Simulation summary

PBEsol gives a neutral Na vacancy in O3-NaRhO2 [R-3m] (28-atom cell, from the pure elements) a defect formation energy of 1.97 eV. PBE+D3(BJ) predicts that a two-dimensional (2D) nanosheet of monoclinic ordered W0.5Mo0.5Te2 [Cm] (1-layer-thick film) has an energy of formation of -0.03 eV/atom. PBEsol gives the (100) surface of HfPtGe2 [Pmn21] (5.7 Å film) a work function of 4.45 eV. PBE gives tetragonal Al4CuIr [I422] a density of states within about 0.2 eV of the Fermi level of 0.385 states/eV per atom. PBE predicts that rhombohedral Sc3BIn [R-3m] (remark: doubtful) has a density of states within about 0.4 eV of the Fermi level of 0.830 states/eV per atom. LDA predicts that zirconium at the aluminum position (ZrAl) (4-fold site) in θ-aluminum oxide [C2/m] (sublattice concentration 1/12) (remark: doubtful) has a largest spin moment on one atom of 0.555 μB. PBEsol gives rhombohedral ordered Al1.5In0.5S3 [R3] a density of 3.542 g/cm³, a mean distance to the nearest neighbour of 2.397 Å, a lattice constant a of 6.160 Å, a lattice constant c of 16.61 Å, a mean distance from Al to its 6 nearest neighbours of 2.421 Å and a mean distance from In to its 6 nearest neighbours of 2.604 Å. PBE gives a neutral nickel monovacancy (VNi) in trigonal Ni2Pt [P-3m1] (27 atoms per supercell) a density of states within about 0.4 eV of the Fermi level of 1.445 states/eV per atom, a spin polarisation near the Fermi level of -62.63 %, a net spin moment of the cell of 14.28 μB and a largest spin moment on one atom of 0.811 μB. HSE06 predicts that a two-dimensional (2D) nanosheet of monoclinic BiSbSeTe2 [C2/m] (1-layer-thick film) has a computed band gap of 1.09 eV. PBE gives aluminum at the tin position (AlSn) (next to 4 Ge) in trigonal Sn3CGe2 [P3m1] (sublattice concentration 1/12) (remark: doubtful) a substitution energy of -0.33 eV. PET-OMat-S (machine-learned potential) gives a neutral zirconium monovacancy (VZr) in orthorhombic ZrSi2 (zirconium disilicide) [Fddd] (Si-rich case, periodic cell with 36 atoms) a defect formation energy of 2.69 eV. PBEsol gives a neutral S interstitial in Rb4VS4 [P-43m] (36-atom cell, from the pure elements) (remark: doubtful: it includes the strain energy of another functional's geometry) a defect formation energy of -0.12 eV. PBE gives trigonal Ti3CN2 [P-3m1] a lattice constant a of 3.024 Å, a lattice constant c of 7.405 Å, a density of 5.199 g/cm³, a mean distance to the nearest neighbour of 2.127 Å and a shortest distance between two atoms of 2.122 Å. Experiment gives ZnAg (Pm-3m) a volume of 15.72 Å³/atom (diffraction). SevenNet-0 (machine-learned potential) gives rhombohedral ZnAg [R-3m] a volume of 16.6 Å³/atom. PBEsol gives a (110) slab of tetragonal Al2CuTi [P4/mmm] (8.1 Å slab) a surface energy of 1.57 J/m2. PBEsol predicts that the (11-20) surface of PtCoO2 [R-3m] (8.4 Å film) has a density of states within about 0.2 eV of the Fermi level of 0.557 states/eV per atom.